First-principles data

At the EAM (force field) level, hcp elemental tantalum (remark: doubtful: it relaxed to a cell whose proportions differ from the given one's by over 8%) shows a volume per atom of 17.7 Å^3/atom. In experiments on Ta (P-421m), the volume is 18.44 Å³/atom (295 K, diffraction).
According to HSE06, Ca2CrSbO6 [C2/m] (spins 120° spiral) has a total magnetic moment per atom of 0.00 μ_B/atom. Measurements on Ca2CrSbO6 (P21/c) find a saturation moment per atom of 0.236 μB (powder, 5 K, magnetometry).
At the r2SCAN level, YScO3 [Pmn21] shows a volume per atom of 11.7 Å^3/atom.
According to LDA, alpha-elemental iron (biaxial ε∥ = +1%, (110) plane) has a total magnetic moment per atom of 2.03 μ_B/atom. Experiment gives unstrained Fe (Im-3m) a saturation moment per atom of 2.2 μB (bulk).
At the PBEsol level, ordered Cs0.5Na0.5MgSb0.75As0.25 [No. 107] shows a CBM effective mass of 0.14 m0.
At the TPSSh level, β-tellurium(VI) oxide ([0001] axis strained uniaxially by -2.4%) shows a calculated band gap of 2.63 eV. Experiment gives unstrained TeO3 (VF3-type rhombohedral (phase I, beta-TeO3), R-3c) a band gap of 3.25 eV (powder).
At the PBEsol level, ordered Mg0.25Zn0.75S [No. 156] shows a lattice constant a of 3.832 Å, a lattice constant c of 12.59 Å, a density ρ of 3.615 g/cm3 and an average nearest-neighbor distance ⟨dNN⟩ of 2.333 Å.
At the r2SCAN level, MgRuO4 [No. 88] shows a volume per atom of 10.6 Å^3/atom.
According to HSE12, Hf3Te2 [No. 139] (biaxial ε∥ = +1.2%, (001) plane) has a density of electronic states g(E) within roughly 0.2 eV on either side of the Fermi level of 0.283 states/eV per atom.
According to r2SCAN, Co3Ga [No. 225] has a total magnetic moment per atom of 1.25 μ_B/atom.
According to PET-OMat-S (machine-learned potential), IrAg6 [No. 139] has a bulk elastic modulus of 108 GPa.
According to vdW-DF-C09, Pd3AuSn6 [No. 166] has a density of electronic states g(E) within roughly 0.2 eV on either side of the Fermi level of 0.332 states/eV per atom.
According to PET-OMAD-S (machine-learned potential), Ba3Mg3In2Ga [No. 189] has an E_form of -0.28 eV atom⁻¹.
According to HSE06, Ca2C3 [No. 58] has a calculated band gap of 2.33 eV.
According to PET-OMat-S+D3(BJ) (machine-learned potential), ordered Mg0.2Zn0.8Se0.2Te0.8 [No. 160] has an E_form of -0.50 eV atom⁻¹.
According to r2SCAN, Zr4Se3S [C2] has a volume per atom of 19.6 Å^3/atom.
According to r2SCAN, rubidium perrhenate [No. 88] (biaxial ε∥ = +1%, (100) plane) has a static dielectric constant of 4.9.
At the r2SCAN+SOC level, NbMo4PtAl2 [Pm] shows a volume per atom of 15.5 Å^3/atom.
At the MACE-MPA-0 (machine-learned potential) level, Ta2NbGe2 [No. 127] shows a bulk elastic modulus of 176 GPa.
At the PBEsol level, Ag5Se2Cl [C2/m] (+0.8% biaxial strain in the (001) plane) (remark: doubtful: it relaxed to a cell whose proportions differ from the given one's by over 8%) shows a volume per atom of 20.2 Å^3/atom.
According to MS2, Sc2AsBi [P4/mmm] has an E_form of -1.01 eV atom⁻¹.
According to HSE06, TaWIr3Co3 [No. 38] (external pressure of 20 GPa) has a calculated band gap of 0.00 eV.
At the PET-OMAD-S (machine-learned potential) level, CaZnO2 [No. 59] (biaxial ε∥ = +1.2%, (001) plane) shows an energy relative to the unstrained structure of 2.760 meV/atom and an average in-plane normal stress (+ tensile, − compressive) of 3.144 GPa.
According to rev-vdW-DF2, SnPt2S2Se4 [P3m1] (+2.4% uniaxial strain along [1-100]) has a volume per atom of 21.6 Å^3/atom.